Calculations on tetragonal Al7AgCa2 [#99] with r2SCAN yield an optical absorption per unit volume of a small spherical particle in water between 400 and 700 nm of 9.3 μm²/μm³ and an optical absorption per unit volume of a small spherical particle in water between 700 and 1350 nm of 4.6 μm²/μm³. Experiment gives SiP2O7 (AIII, monoclinic, P21/c) a density of 3.046 g/cm³ (single crystal, X-ray density, X-ray diffraction). Calculations on SiP2O7 [P63/m] with r2SCAN yield a distance to the convex hull of 6 meV atom⁻¹, an atomisation energy per atom of 5.63 eV atom⁻¹ and a calculated density of 2.89 g/cc. Measurements on HgSe (F-43m) find a bulk modulus of 50 GPa. With r2SCAN, we obtain for rock-salt HgSe [Fm-3m] a bulk modulus B0 of 67 GPa. With HSE06, we obtain for cubic AmPuBa2O6 [#225] a theoretical band gap Eg of 2.53 eV. Calculations on rhombohedral IrNi [#166] with r2SCAN yield a perceptual lightness L* of 87, a colour parameter a* of 2, a CIELAB b* of -1 and a metric chroma C*ab of 3. With r2SCAN, we obtain for monoclinic FeLaGeSi [#11] an average QTAIM charge of La of 1.46 e, an average QTAIM charge of Fe of -0.18 e, an average QTAIM charge of Ge of -0.88 e and an average QTAIM charge of Si of -0.40 e. With r2SCAN+rVV10, we obtain for rhombohedral ZnCdK2Cl6 [#148] a shortest Zn–Cl bond length of 2.45 angstrom, a shortest Cd–Cl bond length of 2.61 angstrom and a shortest K–Cl bond length of 3.10 angstrom. Calculations on orthorhombic InLiSe2 with r2SCAN+rVV10 yield a bandgap pressure coefficient αP of 58.2 meV/GPa, a theoretical band-gap deformation potential dE_g/d ln V of -2.05 eV, a theoretical volume deformation potential of the minimum direct band gap of -2.05 eV and a bulk modulus (K) of 35.2 GPa. Calculations on tetragonal ZnRuTi [#107] with r2SCAN yield a Ti-site Vzz of 0.82 ×10²¹ V/m², a ηQ(Ti) of 0.00, an absolute value of the nuclear quadrupole coupling constant of titanium of 4.87 MHz, a highest Ti NQR frequency of 1.04 MHz, a Ru-site Vzz of -14.1 ×10²¹ V/m² and a ηQ(Ru) of 0.00. Calculations on triclinic Ca3Cr3P4O16 [#2] with r2SCAN+U shifted to the HSE06 gap yield a refractive index n at 57° from [010] (λ = 589 nm) of 1.67, a n (λ = 589 nm, E at 23° to c) of 1.68 and a refractive index at 589 nm for light polarized at 18° to a of 1.68. Calculations on tetragonal Ru2YGe2B [#123] with r2SCAN yield a spectral reflectance R(λ) at 450 nm of 39 %, a spectral reflectance R(λ) at 550 nm of 40 %, a spectral reflectance R(λ) at 633 nm of 43 % and a spectral reflectance R(λ) at 650 nm of 44 %. With r2SCAN, we obtain for orthorhombic ZnZr6S2 [#58] a Zr 4d PDOS at EF (states/eV/Zr atom) of 0.92, a Zn 3d PDOS at EF (states/eV/Zn atom) of 0.029 and a S 3p PDOS at EF (states/eV/S atom) of 0.050. With r2SCAN+rVV10, we obtain for Sn2Bi [Fmmm] an imaginary part of the dielectric constant due to interband transitions at 0.5 eV of 205, an imaginary part of the dielectric constant due to interband transitions at 0.75 eV of 105, an imaginary part of the dielectric constant due to interband transitions at 1 eV of 61, an imaginary part of the dielectric constant due to interband transitions at 1.25 eV of 43, an imaginary part of the dielectric constant due to interband transitions at 1.5 eV of 34 and an imaginary part of the dielectric constant due to interband transitions at 2 eV of 16. With r2SCAN, we obtain for rhombohedral AuRh3Ca2 [#166] a formation energy per atom of -0.53 eV atom⁻¹. Calculations on tetragonal Rh2MnMo [#139] with r2SCAN yield an unscreened Drude plasma energy of 4.62 eV, a smallest principal Drude plasma energy ħω_p of 3.89 eV, a first (lowest) plasmon energy of 9.64 eV, a fraction of incident sunlight absorbed by an opaque specimen of 35 %, a visible transmittance T_vis at a film thickness of 10 nm of 10 % and a spectral width of the hyperbolic regime of 0.00 eV. With HSE06, we obtain for HfZr3O8 [I-42m] a theoretical min. direct gap of 5.88 eV, a theoretical band gap including spin-orbit coupling of 5.83 eV and a theoretical minimum direct band gap with spin-orbit coupling of 5.88 eV. With r2SCAN, we obtain for monoclinic Cu2Ni3Ti2 [#12] a shortest Ti–Ni bond length of 2.46 angstrom and a shortest Ni–Cu bond length of 2.55 angstrom. With r2SCAN + spin-orbit coupling, we obtain for tetragonal Be2GeSiN4 [#82] a magnitude of the valence-band spin splitting of 0.00 meV and a conduction band spin-splitting energy of 0.00 meV. With r2SCAN, we obtain for orthorhombic Zn10Pd2Sc [#69] an imaginary part of the dielectric constant due to interband transitions at 0.5 eV of 134, an imaginary part of the dielectric constant due to interband transitions at 0.75 eV of 76, an imaginary part of the dielectric constant due to interband transitions at 1 eV of 45, an imaginary part of the dielectric constant due to interband transitions at 1.25 eV of 27, an imaginary part of the dielectric constant due to interband transitions at 1.5 eV of 18 and an imaginary part of the dielectric constant due to interband transitions at 2 eV of 13. Calculations on monoclinic PuAg2Cs3Cl8 [#12] with r2SCAN+rVV10 yield a V/N of 33.6 Å3/atom. With r2SCAN+U, we obtain for trigonal VCu2K3Cl9 [#164] a net magnetic moment μ of 0.20 μB per atom. Calculations on hexagonal Rh3Y2Sb [#194] with r2SCAN yield an imaginary part of the dielectric constant due to interband transitions at 0.5 eV of 79, an imaginary part of the dielectric constant due to interband transitions at 0.75 eV of 37, an imaginary part of the dielectric constant due to interband transitions at 1 eV of 32, an imaginary part of the dielectric constant due to interband transitions at 1.25 eV of 27, an imaginary part of the dielectric constant due to interband transitions at 1.5 eV of 25 and an imaginary part of the dielectric constant due to interband transitions at 2 eV of 27. Calculations on Y2Pt3Al5 [Cmc21] with r2SCAN yield an elastic stiffness constant C44 of 37.3 GPa, an elastic stiffness constant C55 of 52.6 GPa and an elastic stiffness constant C66 of 60.2 GPa. Calculations on tetragonal Sn4TiMg [#140] with r2SCAN yield a N(EF) including spin-orbit coupling of 0.61 per eV per atom.